Task: estimate the PBE result for cubic platinum silicide [Pm-3m, No. 221] (at the lattice parameters of CoSi).
Answer: electronic density of states near the Fermi level (within about 0.2 eV) 0.221 states/eV per atom, avg. Fermi velocity vF 11.82 10⁵ m/s, Hill-averaged shear modulus GH 76.42 GPa, Young's modulus (Voigt–Reuss–Hill average) 220.9 GPa, elastic constant C11 684.0 GPa and elastic constant C12 671.5 GPa

Task: estimate the RPBE result for tetragonal Re2GaCsO6 [P4/mmm, No. 123] (sheared by +1.12% between the [100] and [001] axes).
Answer: electronic density of states near the Fermi level (within about 0.2 eV) 0.559 states/eV per atom, spin polarization near EF -20.67 % and maximum spin magnetic moment on a single atom 0.131 Bohr magnetons

Q: What does PBEsol give for tetragonal ordered ZrIn1.5Al1.5 [P-4m2, No. 115] (+3% uniaxial deformation along [001])?
A: The electronic density of states near the Fermi level (within about 0.2 eV) is 0.528 states/eV per atom.

Task: estimate the PBEsol result for L10 CoPt [P4/mmm].
Answer: electronic density of states near the Fermi level (within about 0.2 eV) 1.099 states/eV per atom, avg. Fermi velocity vF 3.940 10⁵ m/s, spin polarization near EF -62.21 %, maximum spin magnetic moment on a single atom 1.855 Bohr magnetons, directionally averaged bare plasma frequency 7.026 eV and in-plane Drude plasma frequency 7.223 eV
As measured, it has an ordered moment of 1.7 μB (for Co, on a powder).

Q: What does PBEsol give for monoclinic ordered PtPdGe0.5Si1.5 [Pm, No. 6]?
A: The electronic density of states near the Fermi level (within about 0.2 eV) is 0.249 states/eV per atom.

Q: What does AM05 give for Co4HfZrSi4 [Cmmm] (-3% uniaxial strain along [010])?
A: The electronic density of states near the Fermi level (within about 0.2 eV) is 0.605 states/eV per atom.

Task: estimate the WC result for NiSb2 [Pnnm].
Answer: electronic density of states near the Fermi level (within about 0.2 eV) 0.413 states/eV per atom

Task: estimate the RPBE result for tetragonal AlFeY2O6 [P4/mmm, No. 123] (at 12 GPa).
Answer: electronic density of states near the Fermi level (within about 0.2 eV) 0.231 states/eV per atom, spin polarization near EF -59.41 % and maximum spin magnetic moment on a single atom 1.878 Bohr magnetons

Task: estimate the LDA result for rhombohedral ordered Si2.5Ge0.5C2 [R3m, No. 160].
Answer: electronic density of states near the Fermi level (within about 0.2 eV) 0.195 states/eV per atom

Task: estimate the SCAN result for tetragonal AuPtTi2 [P4/mmm, No. 123].
Answer: electronic density of states near the Fermi level (within about 0.2 eV) 1.188 states/eV per atom

Q: What does PBEsol give for rhombohedral CdPbTe2 [R-3m, No. 166] (+1.2% uniaxial deformation along [0001])?
A: The electronic density of states near the Fermi level (within about 0.2 eV) is 0.116 states/eV per atom.

Q: What does LDA give for Re2Si [P63/mmc] (on the lattice of Fe2Si)?
A: The electronic density of states near the Fermi level (within about 0.2 eV) is 0.851 states/eV per atom.